Compound & Space group & Case & Method & Theoretical electronic band gap [eV] & lab value \\
\hline
monoclinic Pb$_8$S$_3$Se$_5$ & No. 6 & - & mBJ & 0.94 & - \\
Ti4InAlN2 & P-6m2 & - & PBE & 0.00 & - \\
tetragonal perovskite lead titanate & - & ε$_{biax}$ = +1.5% in the (100) plane, all other strains zero & WC & 1.69 & - \\
Al2PAs & P-4m2 & - & revPBE & 1.36 & - \\
HfZr3O8 & I-42m & - & PBE & 4.17 & - \\
cubic As$_3$B$_4$Sb & No. 215 & with the lattice vectors of B$_4$SbP$_3$ & PBE & 0.88 & - \\
hexagonal MoTe$_4$W & No. 187 & - & GW (G0W0@PBE) & 1.03 & - \\
trigonal Cd$_2$OS & No. 156 & under biaxial strain of +2.4% in the (0001) plane & rev-vdW-DF2 & 0.00 & - \\
rhombohedral CNNbTa & No. 160 & under biaxial strain of -2% in the (10-10) plane & PBE & 0.00 & - \\
monoclinic S$_3$SeW$_2$ & No. 8 & - & GFN1-xTB (tight binding) & 1.60 & - \\
GeS2 & - & sheet & HSE06 & 2.54 & - \\
monoclinic GeO$_4$Si & No. 3 & with the lattice vectors of SnSiO$_4$ & PBE & 3.45 & - \\
SiGe & R-3m & +0.5% uniaxial strain along [0001] & HSE06@PBE & 0.95 & Si0.5Ge0.5 (alloy, amorphous): optical gap = 1.43 eV (film, hydrogenated a-Si,Ge:H, about 50 at.% Ge, magnetron sputtered, Tauc plot) \\
monoclinic LaNbO$_4$ (lanthanum niobate) & No. 13 & - & HSE06@PBE & 5.35 & LaNbO4 (C2/c): optical gap = 4.35 eV (from a fit that allows for excitons, at an unstated temperature, by diffuse reflectance, on a powder) \\
face-centered cubic aluminum & - & under biaxial strain of -1.2% in the (110) plane & LDA & 0.00 & unstrained Al (Fm-3m): band gap = 0 eV (a metal, no gap) \\
orthorhombic TiSiO$_4$ (titanium orthosilicate) & No. 65 & - & GW (G0W0@PBE) & 2.79 & - \\
rhombohedral AuNi & No. 166 & - & PBE & 0.00 & - \\
cubic BiLiNiRh & No. 216 & - & PBE & 0.00 & - \\
orthorhombic ZrSiO$_4$ (zirconium silicate) & No. 65 & - & WC & 1.46 & ZrSiO4 (body-centred tetragonal, I41/amd): band gap = 6.5 eV (approximate) \\
orthorhombic Pb$_2$ZrTiO$_6$ (PZT 50/50) & No. 25 & under biaxial strain of +0.5% in the (010) plane & PBEsol & 2.26 & - \\
hexagonal O$_4$SiSn & No. 187 & - & revPBE & 2.63 & - \\
tetragonal GeSi$_{14}$Sn & No. 111 & -4.5% [100] uniaxial strain, lateral dimensions fixed & PBEsol & 0.00 & - \\
tetragonal BrInPSc & No. 99 & with the lattice vectors of InScPI & LDA (VWN) & 0.00 & - \\
trigonal C$_4$PbSi$_3$ & No. 156 & - & GW (G0W0@PBEsol) & 0.87 & - \\